Computed values

Calculations on Mo2GaC MAX phase (space group P63/mmc) (+1.5% uniaxial strain along [11-20]) with TM yield a density of states N(E) averaged over approximately E_F ± 0.2 eV of 0.572 states/eV per atom, an E(ε) − E(0) of 2.095 meV atom⁻¹ and a uniaxial tensile stress (negative in compression) of 3.184 GPa.

With r2SCAN, we obtain for Lu3O (space group P63/mcm) a density of states N(E) averaged over approximately E_F ± 0.2 eV of 0.838 states/eV per atom, a polycrystalline shear modulus in the Voigt-Reuss-Hill approximation of 47.72 GPa, a Young's modulus E in the Hill approximation of 118.5 GPa, an elastic constant C11 of 133.9 GPa, an elastic constant C12 of 57.12 GPa and an elastic constant C13 of 37.84 GPa.

Calculations on tetragonal CrFe5Ga2 (space group I4/mmm) with r2SCAN (remark: doubtful: it relaxed to a cell whose proportions differ from the given one's by over 8%) yield a density of states N(E) averaged over approximately E_F ± 0.2 eV of 0.526 states/eV per atom, a spin polarisation in the vicinity of the Fermi level of 7.95 %, a polycrystalline shear modulus in the Voigt-Reuss-Hill approximation of 58.66 GPa, a Young's modulus E in the Hill approximation of 155.1 GPa, an elastic constant C11 of 296.3 GPa and an elastic constant C12 of 32.78 GPa.

Calculations on tetragonal Pt4CuAl5 (space group P4/mmm) with PBEsol yield a density of states N(E) averaged over approximately E_F ± 0.2 eV of 0.287 states/eV per atom.

Calculations on orthorhombic MnPt4CoNi3 (space group Imm2) (+3% biaxial strain in the (001) plane, other dimensions held) with HSE06 yield a density of states N(E) averaged over approximately E_F ± 0.2 eV of 0.406 states/eV per atom, a spin polarisation in the vicinity of the Fermi level of -21.95 % and a maximum local spin moment of 4.231 Bohr magnetons.

Calculations on trigonal Ga2Bi2Te5 (space group P-3m1) with HSE06 yield a density of states N(E) averaged over approximately E_F ± 0.2 eV of 0.271 states/eV per atom.

Calculations on rhombohedral FeCo5Pd (space group R3m) (-0.8% uniaxial strain along [11-20]) with PBEsol yield a density of states N(E) averaged over approximately E_F ± 0.2 eV of 1.070 states/eV per atom, a spin polarisation in the vicinity of the Fermi level of -64.80 %, a maximum local spin moment of 2.441 Bohr magnetons, an E(ε) − E(0) of 0.616 meV atom⁻¹ and a uniaxial tensile stress (negative in compression) of -2.199 GPa.

Calculations on hexagonal NbMnIn (space group P63/mmc) with LDA yield a density of states N(E) averaged over approximately E_F ± 0.2 eV of 0.775 states/eV per atom, a polycrystalline shear modulus in the Voigt-Reuss-Hill approximation of 51.60 GPa, a Young's modulus E in the Hill approximation of 139.4 GPa, an elastic constant C11 of 231.3 GPa, an elastic constant C12 of 160.6 GPa and an elastic constant C13 of 76.87 GPa.

Calculations on cubic perovskite SrNbO3 (-1% biaxial strain in the (001) plane) with PBEsol yield a density of states N(E) averaged over approximately E_F ± 0.2 eV of 0.233 states/eV per atom, an E(ε) − E(0) of 3.381 meV atom⁻¹ and a half-trace of the in-plane stress tensor (compression negative) of -4.233 GPa.

Calculations on NiAs-type ScTe (space group P63/mmc) with r2SCAN yield a density of states N(E) averaged over approximately E_F ± 0.2 eV of 0.777 states/eV per atom.

With optB86b-vdW, we obtain for rhombohedral HfTi2Cr2N5 (space group R3m) a density of states N(E) averaged over approximately E_F ± 0.2 eV of 0.367 states/eV per atom, a spin polarisation in the vicinity of the Fermi level of -0.51 % and a maximum local spin moment of 2.561 Bohr magnetons.

Calculations on tetragonal ScNbMnFe (space group P42/mmc) with PBEsol+SOC yield a density of states N(E) averaged over approximately E_F ± 0.2 eV of 0.955 states/eV per atom, a maximum local spin moment of 0.378 Bohr magnetons and a maximum absolute local orbital moment of 0.015 Bohr magnetons.

Calculations on tetragonal Sr2Zn4GeSi3 (space group P-4m2) (+2% biaxial strain in the (001) plane) with r2SCAN yield a density of states N(E) averaged over approximately E_F ± 0.2 eV of 0.225 states/eV per atom, an E(ε) − E(0) of 6.423 meV atom⁻¹ and a half-trace of the in-plane stress tensor (compression negative) of 2.501 GPa.

Calculations on tetragonal MoCo4Cu (space group I422) with LDA yield a density of states N(E) averaged over approximately E_F ± 0.2 eV of 1.312 states/eV per atom, a spin polarisation in the vicinity of the Fermi level of -42.70 % and a maximum local spin moment of 0.745 Bohr magnetons.

With WC, we obtain for trigonal Sc6Sn2S (space group P-3m1) a density of states N(E) averaged over approximately E_F ± 0.2 eV of 1.066 states/eV per atom.

With r2SCAN, we obtain for cubic NbV4Rh (space group F-43m) a density of states N(E) averaged over approximately E_F ± 0.2 eV of 1.214 states/eV per atom.

With PBEsol, we obtain for cubic barium bismuthate (BaBiO3) (space group Pm-3m) (at 2 GPa) a density of states N(E) averaged over approximately E_F ± 0.2 eV of 0.160 states/eV per atom, a polycrystalline shear modulus in the Voigt-Reuss-Hill approximation of 64.68 GPa, a Young's modulus E in the Hill approximation of 166.2 GPa, an elastic constant C11 of 252.4 GPa, an elastic constant C12 of 66.61 GPa and an elastic constant C44 of 50.57 GPa.

With HSE06, we obtain for Ge3Sn5 (space group Fmm2) a density of states N(E) averaged over approximately E_F ± 0.2 eV of 0.025 states/eV per atom.

Calculations on monoclinic ZrTaSnTe6 (space group Cm) with optB86b-vdW yield a density of states N(E) averaged over approximately E_F ± 0.2 eV of 0.305 states/eV per atom.

Calculations on monoclinic Pd4Cu3Sn2 (space group C2/m) with BLYP yield a density of states N(E) averaged over approximately E_F ± 0.2 eV of 0.280 states/eV per atom.

Calculations on orthorhombic WVSe4 (space group Cmm2) (on the lattice of WMoSe4) with rSCAN yield a density of states N(E) averaged over approximately E_F ± 0.2 eV of 0.492 states/eV per atom.

With PBEsol, we obtain for cubic yttrium monoselenide (YSe) (space group F-43m) a density of states N(E) averaged over approximately E_F ± 0.2 eV of 0.579 states/eV per atom, an average Fermi velocity of 5.317 10⁵ m/s, a polycrystalline shear modulus in the Voigt-Reuss-Hill approximation of 6.64 GPa, a Young's modulus E in the Hill approximation of 19.15 GPa, a ΔE relative to the B1 phase of 497.7 meV atom⁻¹ and a ν (Hill average) of 0.443.

Calculations on trigonal VNi4Si5 (space group P3m1) with HSE12s+SOC yield a density of states N(E) averaged over approximately E_F ± 0.2 eV of 0.360 states/eV per atom.

Calculations on tetragonal Ta4N5 (space group I4/m) (-4.5% uniaxial strain along [100], other dimensions held) with r2SCAN yield a density of states N(E) averaged over approximately E_F ± 0.2 eV of 0.149 states/eV per atom and a uniaxial tensile stress (negative in compression) of -32.95 GPa.

Calculations on SmNiSi (space group I41md) with PBEsol yield a density of states N(E) averaged over approximately E_F ± 0.2 eV of 3.683 states/eV per atom, a spin polarisation in the vicinity of the Fermi level of 82.10 % and a maximum local spin moment of 5.442 Bohr magnetons.

Calculations on tetragonal Fe3B2 (space group P4/mbm) (at 6 GPa) with PBEsol+SOC yield a density of states N(E) averaged over approximately E_F ± 0.2 eV of 0.816 states/eV per atom, a maximum local spin moment of 1.744 Bohr magnetons and a maximum absolute local orbital moment of 0.044 Bohr magnetons.

With rMS-RPBEl, we obtain for cubic MgMnRhPt (space group F-43m) a density of states N(E) averaged over approximately E_F ± 0.2 eV of 0.474 states/eV per atom, an average Fermi velocity of 4.598 10⁵ m/s, a spin polarisation in the vicinity of the Fermi level of 28.16 % and a maximum local spin moment of 3.912 Bohr magnetons.

With WC, we obtain for L12 Fe3Ga (space group Pm-3m) (+1.5% uniaxial strain along [111]) a density of states N(E) averaged over approximately E_F ± 0.2 eV of 0.481 states/eV per atom, an average Fermi velocity of 2.784 10⁵ m/s, a spin polarisation in the vicinity of the Fermi level of -29.13 % and a maximum local spin moment of 2.348 Bohr magnetons. Experiment gives unstrained Fe3Ga (Fm-3m) an ordered moment of 1.5 μB (for Fe, 298 K, site A).

Calculations on Pd6AuCu (space group P4/mmm) with SOGGA (remark: doubtful) yield a density of states N(E) averaged over approximately E_F ± 0.2 eV of 1.021 states/eV per atom.

With r2SCAN+D4, we obtain for Au5Cd (space group P-62m) (on the lattice of Au5Zn) a density of states N(E) averaged over approximately E_F ± 0.2 eV of 0.258 states/eV per atom.

Calculations on cubic strontium ferrate(IV) with r2SCAN+rVV10 yield a density of states N(E) averaged over approximately E_F ± 0.2 eV of 0.164 states/eV per atom, a spin polarisation in the vicinity of the Fermi level of 16.85 % and a maximum local spin moment of 3.369 Bohr magnetons. Measurements on SrFeO3 (Pm-3m) find an ordered moment of 2.96 μB (cubic perovskite, single crystal, for Fe, 2 K, single-crystal neutron diffraction).

Calculations on hexagonal IrCo5 (space group P-62m) with r2SCAN yield a density of states N(E) averaged over approximately E_F ± 0.2 eV of 0.751 states/eV per atom, a spin polarisation in the vicinity of the Fermi level of -65.19 % and a maximum local spin moment of 1.925 Bohr magnetons.